{"formula": "CsLaTi2Se6", "sg": "P-6m2, #187", "xc": "DFT-PBEsol", "average DOS within approximately ±0.2 eV of the Fermi level [states/eV per atom]": 0.364}
{"formula": "h-BN-type magnesium oxide", "xc": "PET-OMat-S (machine-learned potential)", "remark": "without LO-TO splitting", "highest phonon wavenumber at q = 0 (without LO–TO splitting) [cm^-1]": 521, "measured": "MgO (rocksalt, Fm-3m): highest zone-centre phonon 401 cm⁻¹ (powder, IR absorption)"}
{"formula": "HfTiV2Si4", "sg": "Pm, #6", "xc": "DFT-PBEsol", "mass density [g/cm^3]": 6.417, "mean NN distance [angstrom]": 2.458, "unit-cell edge length a [angstrom]": 4.940, "lattice parameter b [angstrom]": 3.648, "c-axis lattice parameter [angstrom]": 6.327, "conventional-cell β [degrees]": 90.64}
{"formula": "gallium(II) sulfide", "sg": "R3m, #160", "case": "[0001] axis strained uniaxially by +1.2%", "xc": "PET-OMAD-S+D3(BJ) (machine-learned potential)", "average volume per atom [Å3/atom]": 20.4, "measured": "unstrained GaS (P63/mmc): volume 21.57 Å³/atom (diffraction)"}